Calculated properties

[rVV10] Rb3Ti3O(PO4)3(P2O7) (Pca21, No. 29): calculated band gap = 2.6 eV; vs measured: band gap = 3.54 eV (orthorhombic, UV-Vis diffuse reflectance)
[AM05] anatase TiO2 (I41/amd): lattice constant a = 3.769 Å, lattice constant c = 9.586 Å; vs measured: a = 3.784, c = 9.507 Å (anatase)
[r2SCAN+rVV10] rocksalt calcium selenide: formation energy = -2.3 eV per atom; vs measured: formation enthalpy = -368.2 kJ/mol (B1, 298.15 K)
[HSE06+D3] DyFeO3 orthoferrite: volume = 11 Å³ per atom; vs measured: volume = 11.31 Å³/atom (293 K, diffraction)
[HSEsol] α-titanium: lattice constant a = 2.901 Å, lattice constant c = 4.588 Å; vs measured: a = 2.95, c = 4.686 Å
[optB86b-vdW] orthorhombic lanthanum scandate: volume = 13 Å³ per atom; vs measured: volume = 13.31 Å³/atom (diffraction)
[r2SCAN+D4] Zr2Ga intermetallic (I4/mcm, No. 140): lattice constant a = 6.685 Å, lattice constant c = 5.432 Å; vs measured: a = 6.712, c = 5.443 Å (CuAl2 type)
[optB86b-vdW] ferroelectric LiNbO3 (R3c): bulk modulus = 115 GPa; vs measured: bulk modulus = 112 GPa
[OFR2] Cu2ZnGeSe4 (I-4): volume = 21 Å³ per atom; vs measured: Cu2ZnGeSe4 (I-42m): volume = 21.73 Å³/atom (diffraction)
[PBE0] C15 Laves phase TaV2: volume = 15 Å³ per atom; vs measured: volume = 15.29 Å³/atom (diffraction)
[RPBE] cesium cadmium indium telluride CsCdInTe3 (C2/c, No. 15): volume = 46 Å³ per atom; vs measured: volume = 39.58 Å³/atom (293 K, diffraction)
[rev-vdW-DF2] D022 tantalum trialuminide: formation energy = -0.3 eV per atom; vs measured: formation enthalpy = -95.3 kJ/mol (298 K, Knudsen effusion mass spectrometry)
[vdW-DF-cx] beta-nickel(II) sulfide: formation energy = -0.5 eV per atom; vs measured: formation enthalpy = -82 kJ/mol (millerite, 298.15 K)
[PBE0] VAu2 (Cmcm): volume = 17 Å³ per atom; vs measured: volume = 15.93 Å³/atom (diffraction)
[DFT-LDA] Co2B (dicobalt boride) (I4/mcm, No. 140): magnetic moment = 0.5 μB per atom; vs measured: saturation moment per atom = 0.507 μB (Al2Cu type, bulk magnetic measurements)
[GGA-PBE] alpha-Bi2O3 (P21/c): formation energy = -1.2 eV per atom; vs measured: formation enthalpy = -574 kJ/mol (monoclinic, 298 K)
[vdW-DF3-opt2] YNi2B2C (yttrium nickel borocarbide) (I4/mmm, No. 139): isotropic shear modulus = 76.2 GPa, isotropic Young's modulus = 202 GPa, isotropic Poisson's ratio = 0.324, elastic constant C11 = 289 GPa, elastic constant C12 = 144 GPa, elastic constant C13 = 146 GPa; vs measured: C11 = 284 GPa (300 K, time of flight), C12 = 157 GPa (single crystal, 300 K, resonant ultrasound spectroscopy), C13 = 125 GPa (300 K, ultrasound)
[AM05] orthorhombic tin selenide (Pnma, No. 62): formation energy = -0.4 eV per atom; vs measured: formation enthalpy = -94.1 kJ/mol (298 K)
[HSE] barium indium selenide Ba2In2Se5 (Pbca, No. 61): formation energy = -1.4 eV per atom
[PBE+D3] cobalt niobium oxide Co4Nb2O9 (P-3c1, No. 165) (remark: D3 may have made this false): volume = 11 Å³ per atom; vs measured: volume = 10.93 Å³/atom (297 K, diffraction)
[HSE] ZrMo2 Laves phase: magnetic moment = 0.0 μB per atom
[HSE] B11 TiAg: volume = 17 Å³ per atom; vs measured: TiAg (P4/mmm): volume = 17.17 Å³/atom (diffraction)
[r2SCAN-L] Ti5Ge3 (P63/mcm): spin moment of Ti = 0.00 μB
[SCAN] B2 YAg: formation energy = -0.4 eV per atom; vs measured: formation enthalpy = -53.6 kJ/mol